Task: estimate the vdW-DF-C09 result for the (101) Cu2P surface (P4/nmm) (t_film = 12.2 Å) (remark: doubtful: it includes the strain energy of another functional's geometry).
Answer: surface energy 1.38 J/m²

Q: What does vdW-DF2 give for a (110) surface slab of MnFe3PtPd (ca. 8 Å thick, in the ordered crystal's own setting, outermost Mn sites occupied by Ni) (remark: doubtful)?
A: The magnetic moment is 1.23 μB per atom.

Task: estimate the DFT-PBEsol result for UBi2 (P4/nmm) (remark: not the ground state).
Answer: volume 28.5 Å³ per atom
When it is measured, the volume is 29.33 Å³/atom (diffraction).

Q: What does DFT-PBEsol give for an arsenic-for-selenium substitution (AsSe) in CdHg2S2Se (Cmc21) (1/6 substitution)?
A: The substitution energy is 1.69 eV.